Simulation summary

Within HSE06, rhombohedral ZnSn(BO3)2 [R-3, rhombohedral] is found to have a computed minimum direct band gap of 5.53 eV and a computed Eg (with SOC) of 5.13 eV.

Within HSE06, NaMgWN3 [Pca21] is found to have a computed minimum direct band gap of 3.82 eV.

monoclinic Ag2MgSn2Cl8 [C2, monoclinic] was studied in HSE06, where its computed minimum direct band gap equals 4.26 eV.

Within HSE06, tetragonal Sn(PO4)F [P4/n, tetragonal] is found to have a computed minimum direct band gap of 5.51 eV.

Within HSE06, orthorhombic La3O4(NO3) [Cmmm, orthorhombic] is found to have a computed minimum direct band gap of 3.44 eV.

orthorhombic ZnSb2O4 [Pbcm, orthorhombic] was studied in HSE06, where its computed minimum direct band gap equals 3.10 eV.

Within HSE06, rhombohedral CsHfReN4 [R-3m, rhombohedral] is found to have a computed minimum direct band gap of 3.16 eV.

cubic MgInF3 [Pm-3m, cubic] was studied in HSE06, where its computed minimum direct band gap equals 4.05 eV and its computed Eg (with SOC) equals 3.65 eV.

Within HSE06, BaCa6Bi2SiO6 [Cmcm] is found to have a computed minimum direct band gap of 1.72 eV.

Within HSE06, KInGe4Se6S4 [C2221] is found to have a computed minimum direct band gap of 2.89 eV and a computed Eg (with SOC) of 2.81 eV.

spinel MgGa2O4 was studied in HSE06, where its computed minimum direct band gap equals 5.15 eV and its ρ equals 5.22 g/cm^3. In the lab, it shows a density of 5.298 g/cm³ (spinel, X-ray density).

Within HSE06, orthorhombic GdHfTaO6 [Pna21, orthorhombic] is found to have a computed minimum direct band gap of 5.99 eV.

trigonal Ga2GeTe2 [P-3m1, trigonal] was studied in HSE06, where its computed minimum direct band gap equals 0.91 eV and its computed Eg (with SOC) equals 0.76 eV.

orthorhombic La3NbO7 [Cmcm, orthorhombic] was studied in HSE06, where its computed minimum direct band gap equals 4.60 eV, its ρ equals 6.30 g/cm^3 and its decomposition energy ΔEd (compound minus competing phases) equals 6 meV per atom.

Ca2CdO3 [Immm] was studied in HSE06, where its computed minimum direct band gap equals 4.17 eV and its computed Eg (with SOC) equals 3.62 eV.

Within r2SCAN+rVV10, tetragonal Li6Ag4Cd2In7AsSe4S16 [I-4, tetragonal] is found to have a computed minimum direct band gap of 0.35 eV.

hexagonal MnInO3 [P63cm, hexagonal] was studied in HSE06, where its computed minimum direct band gap equals 2.49 eV.

Within r2SCANh, wurtzite SiC is found to have a computed minimum direct band gap of 5.13 eV, a ρ of 3.24 g/cm^3 and a decomposition energy ΔEd (compound minus competing phases) of -312 meV per atom. Measurements on it find a density of 3.2 g/cm³ (2H wurtzite, single crystal, X-ray density, X-ray diffraction). Measurements on SiC (3C, F-43m) find a smallest direct gap of 6.0 eV (298 K).

Within HSE06, Tm2Hf2O7 [P1] (remark: 4f levels left out) is found to have a computed minimum direct band gap of 6.03 eV.

Within HSE06, CaF2 [P-62m] is found to have a computed minimum direct band gap of 9.42 eV. In experiments on CaF2 (Fm-3m), the smallest direct gap is 12.1 eV (far-UV reflectance).

Within HSE06, orthorhombic MgGeP2 [Pna21, orthorhombic] is found to have a computed minimum direct band gap of 2.38 eV. When MgGeP2 (sphalerite, F-43m) is measured, the band gap is 2.0 eV.

Within HSE06, orthorhombic Sr2SnSe4 [Ama2, orthorhombic] is found to have a computed minimum direct band gap of 2.89 eV and a computed Eg (with SOC) of 2.77 eV.

orthorhombic Sr2OSe [Pmmn, orthorhombic] was studied in HSE06, where its computed minimum direct band gap equals 3.21 eV and its computed Eg (with SOC) equals 3.16 eV.

Within HSE06, monoclinic Ag2MgSiSe3S [Cm, monoclinic] is found to have a computed minimum direct band gap of 1.99 eV.